First-principles data

Task: estimate the optB88-vdW result for perovskite barium zirconium sulfide [Pnma].
Answer: lattice constant a 7.127 Å, lattice constant b 10.018 Å and lattice constant c 7.019 Å
In experiments on it, a = 7.064, b = 9.984, c = 7.022 Å (powder X-ray diffraction, on the paper's own axes).

Task: estimate the revPBE result for fluorite cadmium(II) fluoride [Fm-3m] (remark: of the electrons alone, at long wavelengths).
Answer: refractive index 1.68 and birefringence 0.000
In experiments on it, the refractive index is 1.56 (C1 (fluorite), at 589 nm).

Task: estimate the r²SCANh result for KCu3S2 [C2/m] (on the r2SCAN structure).
Answer: calculated least direct gap 1.51 eV
Measurements on KCu3S2 (C2/m) find a band gap of 1.46 eV (powder, UV-vis absorption).

Task: estimate the GGA-PBE result for the Y-Ga compound YGa2 [P6/mmm].
Answer: lattice constant a 4.221 Å and lattice constant c 4.110 Å
In the lab, it shows a = 4.217, c = 4.111 Å (diffraction).

Q: What does vdW-DF3-opt2 give for GdMnO3 (gadolinium manganite) [Pnma]?
A: The net magnetic moment is 0.6 μB per atom.

Task: estimate the r2SCAN meta-GGA result for layered LiCoO2 [R-3m].
Answer: cohesive energy 4.73 eV per atom

Task: estimate the DFT-LDA result for scheelite-type potassium periodate.
Answer: static dielectric constant 7
As measured, KIO4 (I41/a) has a static permittivity of 5.09 (scheelite structure, polycrystal, 298 K).

Task: estimate the r²SCAN+D4 result for oldhamite (calcium sulphide).
Answer: formation energy -2.5 eV per atom
As measured, CaS (Fm-3m) has a formation enthalpy of -2.5 eV/atom (298 K).

Q: What does vdW-DF-cx give for K2Hg(CN)4 (mercuric potassium cyanide) [Fd-3m]?
A: The isotropic shear modulus is 2.66 GPa, the isotropic Young's modulus is 7.56 GPa, the isotropic Poisson's ratio is 0.420, the elastic constant C11 is 20.3 GPa, the elastic constant C12 is 13.5 GPa and the elastic constant C13 is 13.5 GPa.

Task: estimate the revPBE, Reuss's bound, as under hydrostatic pressure result for rutile stannic oxide [P4_2/mnm].
Answer: bulk modulus 156 GPa
When it is measured, the bulk modulus is 203 GPa (polycrystal, 293 K, adiabatic).

Q: What does HSE06 hybrid DFT give for orthorhombic ZnGeN2 [Pna21]?
A: The lattice constant a is 5.451 Å, the lattice constant b is 6.436 Å and the lattice constant c is 5.183 Å.
In experiments on it, a = 6.44, b = 5.467, c = 5.191 Å (ordered orthorhombic, wurtzite-derived, Pna21 setting, x-ray diffraction, on the paper's own axes).

Task: estimate the B3LYP result for Li2ZnGe [F-43m].
Answer: formation energy -0.4 eV per atom

Q: What does PBE+D3 give for Yb-211 (BaYb2CuO5)?
A: The formation energy is -2.5 eV per atom.

Task: estimate the HSEsol result for Cr2O3 (chromic oxide) [R-3c].
Answer: spin moment of Cr 2.39 μB
In the lab, Cr2O3 (R-3c) shows an ordered moment of 2.8 μB (for Cr, 4.2 K).

Q: What does r²SCAN0 give for karrooite (magnesium dititanate) [Cmcm]?
A: The isotropic shear modulus is 86.7 GPa, the isotropic Young's modulus is 226 GPa, the isotropic Poisson's ratio is 0.304, the elastic constant C11 is 358 GPa, the elastic constant C12 is 168 GPa and the elastic constant C13 is 121 GPa.
In experiments on it, the Young's modulus is 250 GPa (298 K).

Q: What does HSE06 hybrid DFT give for Bi2CdS4 (bismuth cadmium sulfide) [C2/m]?
A: The formation energy is -0.5 eV per atom.

Q: What does vdW-DF-cx give for C14 ScMn2 [P63/mmc] (remark: in its own antiferromagnetic order)?
A: The net magnetic moment is 0.0 μB per atom.

Q: What does RPBE give for BaMn2As2 (barium manganese arsenide) [I4/mmm] (remark: in its own antiferromagnetic order)?
A: The net magnetic moment is 0.0 μB per atom.

Q: What does GGA-PBEsol give for the V-Au compound VAu2 [Cmcm]?
A: The formation energy is 0.0 eV per atom.

Q: What does PBE+D3 give for cubic tantalum monocarbide?
A: The lattice constant a is 4.444 Å.
As measured, it has a = 4.454 Å (NaCl type, powder, 300 K, X-ray diffraction).

Q: What does B3LYP give for ZrSiS (zirconium silicon sulfide) [P4/nmm]?
A: The elastic constant C33 is 188 GPa, the elastic constant C44 is 84.1 GPa and the elastic constant C66 is 105 GPa.

Task: estimate the LAK result for As1 Cs3 Nb2 Se11 [Cc].
Answer: formation energy -0.9 eV per atom

Task: estimate the GGA-PBE result for MnWO4 [P2/c].
Answer: formation energy -2.0 eV per atom
Measurements on MnWO4 (P2/c) find a formation enthalpy of -1305.8 kJ/mol (monoclinic, 298 K).

Task: estimate the vdW-DF2 result for ZnSc2S4 thiospinel.
Answer: volume 22 Å³ per atom

Q: What does revTPSS give for rock-salt BaS [Fm-3m]?
A: The bulk modulus is 43 GPa.
As measured, it has a bulk modulus of 55.6 GPa.

Task: estimate the B3LYP result for CsCl-type thallous bromide.
Answer: formation energy -1.0 eV per atom
In the lab, TlBr (Pm-3m) shows a formation enthalpy of -172.7 kJ/mol, or -0.895 eV/atom (298 K).

Q: What does r²SCAN0 give for weissbergite (thallium antimony sulfide)?
A: The calculated band gap is 3.0 eV.
Experiment gives it a band gap of 1.42 eV (thermal gap, conductivity vs temperature).

Q: What does DD-RSH-CAM give for tetragonal CsAuBr3 perovskite [I4/mmm] (on the r2SCAN+rVV10 structure) (remark: without spin–orbit coupling, which may invert its bands)?
A: The calculated band gap is 0.8 eV.
In experiments on it, the band gap is 1.6 eV.

Task: estimate the GGA-PBEsol result for NbPt3 [P21/m].
Answer: formation energy -0.7 eV per atom

Task: estimate the HSE06 hybrid DFT result for Pd2Al [Pnma].
Answer: lattice constant a 5.521 Å, lattice constant b 4.046 Å and lattice constant c 7.720 Å

Q: What does HSE06 hybrid DFT give for K2NiF4-type distrontium ruthenate?
A: The bulk modulus is 145 GPa.

Q: What does r²SCAN0 give for Ba3 Gd2 P4 S16 [Pbcn]?
A: The spin moment of Gd is 7.02 μB.